1. YLi5O4 (space group #12): r2SCAN+D3(BJ) (remark: doubtful: it includes the strain energy of another functional's geometry) ΔH_f -2.3 eV atom⁻¹
2. ZnHgMg2Te2S2 (space group #42): MACE-MPA-0 (machine-learned potential) volume per atom 29 Å3/atom
3. wurtzite InSb (space group #186), (0001) plane strained biaxially by -4.5%, remaining dimensions unchanged: PET-OMAD-S (machine-learned potential) (remark: without LO-TO splitting) ω_max(Γ) 195 cm-1 [experiment: unstrained InSb (zincblende, F-43m): highest zone-centre phonon = 179.6 cm⁻¹ (300 K, polarized micro-Raman)]
4. LiPd2Au9 (space group P-3m1): HSE06 density of electronic states g(E) within roughly 0.4 eV on either side of the Fermi level 0.258 states/eV per atom
5. TaBi2NaO6 (space group #146), (10-10) plane strained biaxially by +3%, remaining dimensions unchanged: mBEEF computed VBM–CBM gap 3.5 eV
6. NbWCSi (space group #25): PBEsol+DMFT largest screened d-shell local moment in the paramagnetic phase 0.055 Bohr magnetons, largest instantaneous d-shell magnetic moment 1.683 Bohr magnetons, QP mass enhancement 1.033
7. Zn2SrP2 (space group #164): PET-OMAD-S (machine-learned potential) B_0 68 GPa
8. PdMoTa2 (space group #123): HSE06 elastic stiffness constant C13 162.9 GPa, elastic stiffness constant C33 315.1 GPa, elastic stiffness constant C44 74.73 GPa, Poisson's ratio (Voigt–Reuss–Hill average) 0.348, polycrystalline P-wave velocity 4.822 km/s, transverse elastic wave velocity in the polycrystal 2.329 km/s
9. ZrSrO3 (space group #148): r²SCAN (remark: without LO-TO splitting) ω_max(Γ) 652 cm-1
10. DyCu4In (space group F-43m): BEEF-vdW volume per atom 17 Å3/atom
11. MgLi2GeSe3S (space group #1): B3LYP volume per atom 24 Å3/atom
12. Al3BP3Sb (space group #156): r²SCAN density of electronic states g(E) within roughly 0.2 eV on either side of the Fermi level 0.131 states/eV per atom
13. FrNa2AsTe4 (space group I-42m): PBEsol volume per atom 39 Å3/atom
14. NbTa5N6 (space group #174): PBEsol ΔH_f -1.3 eV atom⁻¹
15. B3P2N (space group #63): vdW-DF3-opt1 (remark: doubtful: the cells may differ in a second way, such as a distortion that only some of them made, so their differences needn't come from the stated change) computed VBM–CBM gap 0.0 eV
16. HfIn2N2 (space group #166): rVV10 isotropic shear modulus μ (Hill approximation) 19.61 GPa, Young's modulus E in the Hill approximation 52.00 GPa, elastic stiffness constant C11 173.2 GPa, elastic stiffness constant C12 73.66 GPa, elastic stiffness constant C13 10.57 GPa
17. ZrSi2 (space group #63), P = 3 GPa: PBEsol lowest optical phonon frequency at Γ (imaginary shown as negative) 164.0 cm-1
18. Mo3NbTa2C3 (space group #156): r2SCAN+D3(BJ)-ATM density of electronic states g(E) within roughly 0.2 eV on either side of the Fermi level 0.344 states/eV per atom
19. AuLiTe (space group #186): HSE12s computed VBM–CBM gap 0.0 eV
20. CrB4 (space group #71), under uniaxial strain of +0.8% in the [100] direction: r²SCAN (remark: without LO-TO splitting) ω_max(Γ) 956 cm-1
21. Ga2In3AsSb4 (space group #160), under uniaxial strain of -1.5% in the [0001] direction: r²SCAN cell parameter a 4.471 Å, c-axis length 53.81 Å, crystallographic density D_x 5.593 g/cc, average nearest-neighbor distance 2.659 Å, shortest In nearest-neighbour distance 2.699 Å, longest In–X distance (X = first-shell neighbor) 2.823 Å
22. Ru2Al3 (space group I4/mmm), -4.5% biaxial strain in the (110) plane, other dimensions held: PBEsol computed VBM–CBM gap 0.0 eV
23. CuMoTi2 (space group #123): PBEsol (remark: without LO-TO splitting) ω_max(Γ) 299 cm-1
24. β-Lu2Si2O7: r²SCAN ΔH_f -3.5 eV atom⁻¹